{"formula": "W₃MoSe₆Te₂", "sg": "Pmm2", "case": "[010]–[001] shear strain: +4.5%", "xc": "r2SCAN+D3(BJ)", "calculated band gap [eV]": 0.9}
{"formula": "Ca₃HfGeO₇", "sg": "I4mm", "xc": "GGA-PBEsol", "volume [Å³ per atom]": 13}
{"formula": "Cd₆HgSe₇", "sg": "R3m", "xc": "Stillinger-Weber (force field)", "shear modulus (Hill average) [GPa]": 29.16, "Young's modulus (Hill average) [GPa]": 73.97, "elastic constant C11 [GPa]": 95.03, "elastic constant C12 [GPa]": 33.94, "elastic constant C13 [GPa]": 30.81, "elastic constant C33 [GPa]": 98.17}
{"formula": "Sb₄N₆Se", "sg": "Pnnm", "xc": "TPSSh", "calculated smallest direct gap [eV]": 0.946}
{"formula": "Zr₄IrPdP₂", "sg": "Pm", "xc": "PET-OMat-S (machine-learned potential)", "volume [Å³ per atom]": 18}
{"formula": "LaYSbAs", "sg": "R3m", "xc": "HSE06 hybrid DFT", "bulk modulus [GPa]": 66}
{"formula": "Zr₃Pt₄Ge₄", "sg": "Immm", "xc": "r2SCAN meta-GGA", "energy of formation [eV per atom]": -0.9}
{"formula": "Cu₄LiAl", "sg": "C2/m", "case": "uniaxial strain ε = +2% along [001]", "xc": "r2SCAN meta-GGA", "lattice constant a [Å]": 8.299, "lattice constant b [Å]": 3.458, "lattice constant c [Å]": 5.349, "density [g/cm³]": 6.604, "mean distance to the nearest neighbour [Å]": 2.535, "shortest distance from Li to its first shell of neighbours [Å]": 2.540}
{"formula": "RhSn₂", "sg": "Cmce", "case": "uniaxial strain ε = +1% along [100]", "xc": "r2SCAN meta-GGA", "volume [Å³ per atom]": 21, "measured": "unstrained RhSn2 (I4/mcm): volume 19.25 Å³/atom (diffraction)"}
{"formula": "CsNaMnCl₄Br₂", "sg": "I4̄m2", "xc": "GGA-PBEsol", "mean electron mass [electron masses]": 0.71}
{"formula": "VCo4Ga3", "sg": "I4/mmm", "xc": "GGA-PBEsol", "volume [Å³ per atom]": 11}
{"formula": "ZnTe", "sg": "F-43m", "case": "+1.2% shear strain between [110] and [001]", "xc": "MS-B86bl", "mean electron mass [electron masses]": 0.09, "measured": "unstrained ZnTe (F-43m): electron mass 0.12 m_e (average weighted mass)"}